Task: estimate the rev-vdW-DF2 result for orthorhombic SeBr (Aea2, orthorhombic) (at 2 GPa).
Answer: volume 25.5 Å³/atom
In the lab, SeBr (Aea2) at ambient pressure shows a volume of 31.48 Å³/atom (diffraction).

Q: What does DFT (LDA) give for Ga2AlBAs4 (Cm)?
A: The volume is 19.8 Å³/atom.